Computed values

Within HSE06, Ca2RuAuO6 [R3] is found to have a net spin moment of 0.1 μB/atom.
cubic perovskite SrFeO3 [Pm-3m] (+2% biaxial strain parallel to (111)) was studied in r2SCAN+rVV10, where its net spin moment equals 0.8 μB/atom. Experimentally, unstrained SrFeO3 (Pm-3m) has a saturation moment per atom of 0.7 μB (in a saturating field, 4 K, pulsed-field magnetization along [111]).